Simulation summary

1. HfGe2Si3N8 (Cm), +0.8% uniaxial strain along [001]: DFT (PBEsol) electron band mass 0.37 m₀
2. CuSnO2, sheet: DFT (PBEsol) (remark: doubtful) density of states within about 0.2 eV of the Fermi energy 0.244 states/eV per atom
3. InScAl2N4 (P3m1, no. 156): DFT-LDA mh* (harmonic average over directions) 0.815 m₀
4. Ge2SSe (Pmc21, no. 26): GW (G0W0 from PBE) theoretical E_gap 1.2 eV; vs experiment: Ge2SSe (alloy, Pnma): band gap = 1.28 eV (optical absorption)
5. ZrNbO4 (P-4m2, no. 115): r2SCAN+rVV10 density of states within about 0.2 eV of the Fermi energy 0.641 states/eV per atom
6. Nb2O5 (P21/m, no. 11), +1.2% uniaxial strain along [100]: DFT-LDA theoretical E_gap 2.6 eV; vs experiment: Nb2O5 (phase not stated): band gap = 3.4 eV (n-type)
7. Ga2Se3 (R-3m, no. 166): DFT-LDA E_form -0.5 eV/atom; vs experiment: Ga2Se3 (phase not stated): formation enthalpy = -406 kJ/mol
8. Cd5Ge3H (I4/mcm, no. 140): DFT (PBE) mean atomic volume 21 Å3/atom